Q: What does r²SCAN give for a neutral cobalt antisite on the aluminum site in intermetallic CoAl (C2/m, monoclinic) (36-atom cell, Al-rich) (remark: doubtful: it includes the strain energy of another functional's geometry)?
A: The E_f is 1.64 eV.

Q: What does RPBE give for FeSi-type RuSi (remark: doubtful: it includes the strain energy of another functional's geometry)?
A: The E_f is -0.60 eV/atom.
When RuSi (phase not stated) is measured, the formation enthalpy is -84.098 kJ/mol.

Q: What does LDA give for an atomically thin sheet of Ge1 S1 Se1 Sn1 (Pm, monoclinic) (2 layers) (remark: doubtful)?
A: The EA is 3.65 eV.

Q: What does MACE-MPA-0 (machine-learned potential) give for chlorine on the selenium site (site 2 of 4) in Cd3 Hg3 S2 Se4 (P3m1, trigonal) (1 in 12)?
A: The substitutional energy is -0.48 eV.

Q: What does PBE give for the (11-20) facet of intermetallic PdNiBi2 (P-3m1, trigonal) (8.5 Å film)?
A: The density of states N(E) averaged over approximately EF ± 0.2 eV is 0.629 states/eV per atom.

Q: What does r2SCAN+D3(BJ) give for As1 P1 Sn1 Zn1 (Cc, monoclinic)?
A: The mean atomic volume is 23.5 Å³ per atom.

Q: What does PBE give for Ga1 In2 N7 Sc2 Y2 (Imm2, orthorhombic) (remark: doubtful: it includes the strain energy of another functional's geometry)?
A: The excess enthalpy over a mechanical mixture of Imm2 Y2Sc2In3N7 and Imm2 Y2Sc2Ga3N7 is 17.69 meV per atom.

Q: What does PBE give for Br1 Cl2 P1 Sc2 (P4/mmm, tetragonal)?
A: The Hill shear modulus is 34.23 GPa, the aggregate Young's modulus Y (VRH) is 86.04 GPa, the elastic modulus C11 is 131.7 GPa, the elastic modulus C12 is 22.58 GPa, the elastic modulus C13 is 12.09 GPa and the elastic modulus C33 is 176.3 GPa.

Task: estimate the r²SCAN result for Bi substituting for Mo (next to 4 S and 2 Se) in a sheet of MoSSe (8.33% Bi).
Answer: VBM depth below vacuum 5.58 eV

Task: estimate the r²SCAN result for AgInOSe (I212121) (remark: doubtful).
Answer: density of states N(E) averaged over approximately EF ± 0.4 eV 0.042 states/eV per atom

Task: estimate the MS2 result for an atomically thin sheet of WS2 (tungsten sulfide) (P6_3/mmc, hexagonal) (1 layer).
Answer: EA 3.83 eV
Experimentally, WS2 (R3m) has an electron affinity of 3.62 eV (film, 1 layer, inverse photoemission with UPS).

Q: What does SevenNet-0 (machine-learned potential) give for a neutral aluminum antisite on the gallium site in ordered Ga0.5Al0.5P (R3m, rhombohedral) (28-atom cell, from the pure elements)?
A: The E_f is -0.46 eV.

Q: What does LDA give for chalcopyrite CuGaSe2 (I-42d) (remark: doubtful: it includes the strain energy of another functional's geometry)?
A: The E_f is -0.39 eV/atom.
In experiments on it, the formation enthalpy is -316.6 kJ/mol, or -0.8203 eV/atom.

Task: estimate the r²SCAN result for the (100) surface of TiAl (P4/nmm) (5.6 Å film).
Answer: density of states N(E) averaged over approximately EF ± 0.2 eV 0.709 states/eV per atom

Q: What does MACE-MPA-0+D3(BJ) (machine-learned potential) give for ordered GaTe0.25Se0.75 (Cm, monoclinic)?
A: The Hill shear modulus is 19.64 GPa, the aggregate Young's modulus Y (VRH) is 49.42 GPa and the Poisson's ratio (Hill) is 0.258.

Task: estimate the PBE result for a neutral yttrium self-interstitial in intermetallic Y2PtZn (P4/mmm, tetragonal) (32-atom cell).
Answer: maximum host-atom displacement Δr_max 3.288 Å